Simulation summary

Task: estimate the r2SCAN0 result for tetragonal In₂GaP₃ (space group I4̄m2).
Answer: calculated band gap 2.3 eV

Q: What does PBE give for a sheet of GaSbSe₂Te (+3% biaxial strain in its plane)?
A: The calculated band gap is 0.2 eV.

Task: estimate the PBEsol result for orthorhombic Sc₂NbVAl₄Sb₄ (space group C222) (-1.6% biaxial strain in the (010) plane).
Answer: density of states within about 0.4 eV of the Fermi level 0.541 states/eV per atom, energy relative to the unstrained cell 7.146 meV/atom and mean in-plane stress, positive in tension -3.769 GPa

Q: What does LDA (VWN) give for zincblende magnesium telluride?
A: The calculated band gap is 2.1 eV.
Experimentally, it has a band gap of 3.4 eV (zincblende, direct, low temperature).

Q: What does MACE-MPA-0 (machine-learned potential) give for monoclinic AgAlSSe (space group Cc) (-0.75% biaxial strain in the (010) plane)?
A: The volume is 23 Å³/atom.

Q: What does PBE+U give for hexagonal Na₃Li₅CrO₆ (space group P6₃cm)?
A: The largest spin moment on one atom is 1.990 μB.

Task: estimate the PBE result for β′-AgZn (space group Pm3̄m).
Answer: density of states within about 0.2 eV of the Fermi level 0.250 states/eV per atom, mean Fermi velocity 13.99 10⁵ m/s, shear modulus (Hill average) 23.03 GPa, Young's modulus (Hill average) 63.85 GPa, elastic constant C11 100.2 GPa and elastic constant C12 90.01 GPa
When it is measured, the C11 is 101.9 GPa (ultrasonic pulse-echo data of Matsuo 1980).

Q: What does PBE give for rhombohedral Cd₂SeTe (space group R3m)?
A: The volume is 33 Å³/atom.